With M08-SO, we obtain for CsNaS in P42/mmc a theoretical minimum direct energy gap of 3.617 eV.

With HSE, we obtain for Ti3V in Cmcm an enthalpy of formation of 0.06 eV per atom.

Calculations on Li2ZnGeTe4 in I-4 with PET-OMat-S (machine-learned potential) yield a C44 of 18.30 GPa, a Hill-averaged Poisson ratio of 0.284, a polycrystalline P-wave velocity of 3.102 km/s, a transverse elastic wave velocity in the polycrystal of 1.704 km/s and a Debye temperature (elastic) of 180.6 K.

With GGA-PBEsol, we obtain for CaSiP2 in I-42d a volume per atom of 20.9 Å³/atom.

With GGA-PBEsol, we obtain for CaZnSn in P63mc a volume per atom of 22.8 Å³/atom. As measured, it has a volume of 23.86 Å³/atom (diffraction).

Calculations on Cs4BeAs2 in R-3m (on the lattice of Cs4BeP2) with r2SCAN+D3(BJ)-ATM yield a low-frequency dielectric constant of 8.0.

With GGA-PBEsol, we obtain for RbLi2SbBr6 in R-3 (+1.6% biaxial strain in the (0001) plane) an E_strained − E_unstrained of 1.683 meV per atom and an avg. in-plane stress (+ = tension) of 0.489 GPa.

Calculations on V2Ni5Pd in I4/mmm with GGA-PBEsol yield a mixing energy relative to VPd3 and VNi3 in the Pm-3m structure of 38.90 meV per atom, a Hill-averaged Poisson ratio of 0.307, a polycrystalline P-wave velocity of 6.318 km/s, a transverse elastic wave velocity in the polycrystal of 3.333 km/s and a Debye temperature (elastic) of 492.0 K.

Calculations on Pt2CuIn in Fm-3m with BEEF-vdW yield a minimum optical phonon frequency ω_min at the Γ point (imaginary modes negative) of 85.25 cm-1.

With r²SCAN, we obtain for SrPdPt2O6 in Cmmm (+1.5% biaxial strain in the (100) plane) (remark: without LO-TO splitting) a highest phonon wavenumber at q = 0 (without LO–TO splitting) of 672 cm-1.

With r2SCAN+D3(BJ), we obtain for CuAgS4O10 in P-1 (on the lattice of CuAgSe4O10) (remark: without LO-TO splitting) a highest phonon wavenumber at q = 0 (without LO–TO splitting) of 1081 cm-1.

Calculations on TiMo3Ru4 in P-6m2 with MACE-MPA-0 (machine-learned potential) (remark: without LO-TO splitting) yield a highest phonon wavenumber at q = 0 (without LO–TO splitting) of 172 cm-1.

With HSE, we obtain for TaNiGa in I4mm (remark: without LO-TO splitting) a highest phonon wavenumber at q = 0 (without LO–TO splitting) of 227 cm-1.

With r²SCAN, we obtain for bismuth niobate in Cmc21 (-1% biaxial strain in the (001) plane) an E_strained − E_unstrained of 2.190 meV per atom and an avg. in-plane stress (+ = tension) of -2.569 GPa.

Calculations on YNiGa in P63/mmc with r²SCAN (remark: doubtful) yield a near-Fermi-level density of states (DOS, window half-width ≈ 0.2 eV) of 0.727 states/eV per atom.

Calculations on Ta3Mo2 in R-3m with PET-OMat-S (machine-learned potential) (remark: without LO-TO splitting) yield a highest phonon wavenumber at q = 0 (without LO–TO splitting) of 226 cm-1.

Calculations on ordered ZrS0.5Se0.5Te in P3m1 (+1.6% uniaxial strain along [11-20], other dimensions held) with LAK yield a near-Fermi-level density of states (DOS, window half-width ≈ 0.2 eV) of 0.421 states/eV per atom.

With HSE06+D3(BJ), we obtain for indium bismuthide in P4/nmm (remark: doubtful) an average Fermi velocity of 7.756 10⁵ m/s.

With HSE, we obtain for K2LiAs in R3m a theoretical VBM–CBM gap of 0.80 eV.

With PBEsol+D3, we obtain for lanthanum lutetium oxide in Pnma a theoretical VBM–CBM gap of 4.15 eV. When it is measured, the optical gap is 5.6 eV (perovskite).

Calculations on Cs3Au2I in P4/mmm with N12-SX yield a theoretical minimum direct energy gap of 2.736 eV.

With Stillinger-Weber (force field), we obtain for ordered Cd0.4Zn0.6S0.4Te0.6 in R3m (at 1 GPa) a minimum optical phonon frequency ω_min at the Γ point (imaginary modes negative) of 36.30 cm-1.

With DD-RSH-CAM, we obtain for RbYS2 in R3m a theoretical minimum direct energy gap of 4.772 eV.

Calculations on AlB2N3 in I-4m2 (+2.25% biaxial strain in the (110) plane) with GGA-PBEsol yield a volume per atom of 7.5 Å³/atom.

With PET-OMat-S (machine-learned potential), we obtain for Zr2Ir3In2 in R-3m a Hill-averaged shear modulus GH of 47.00 GPa, a polycrystalline Young's modulus (Hill) of 126.8 GPa, a C11 of 226.3 GPa, a C12 of 107.1 GPa, a C13 of 98.17 GPa and a C33 of 203.2 GPa.

With WC, we obtain for silicon ditelluride in I-42d (+1.6% uniaxial strain along [001], other dimensions held) a theoretical minimum direct energy gap of 1.382 eV.

With DFT-LDA, we obtain for Ca2Pt3Si in R-3m a volume per atom of 17.2 Å³/atom.

With r²SCAN, we obtain for ordered CuGa0.5Al0.5O2 in P-3m1 (at 4 GPa) a lattice constant a of 2.881 Å, a unit-cell parameter c of 11.36 Å, a crystal density of 5.852 g/cm3, an average nearest-neighbor distance of 1.871 Å, a shortest O–neighbor distance in the first coordination shell of 1.848 Å and a maximum distance from O to its first-shell neighbors of 1.960 Å.

With r²SCAN, we obtain for Cd3Be3S5Te in P3m1 (remark: without LO-TO splitting) a highest phonon wavenumber at q = 0 (without LO–TO splitting) of 641 cm-1.

With DD-PBE0, we obtain for tellurium hexafluoride in Im-3m (at 8 GPa) a theoretical VBM–CBM gap of 11.37 eV.

Calculations on In2ZnSnN4 in Pm with TASK (remark: doubtful: the gap is so narrow that the bands may be inverted) yield a hole effective mass (harmonic mean over directions) of 0.153 mₑ.

Calculations on Ti2Se3 in R-3c (-0.5% biaxial strain in the (0001) plane) with HSE (remark: doubtful) yield a theoretical VBM–CBM gap of 0.84 eV.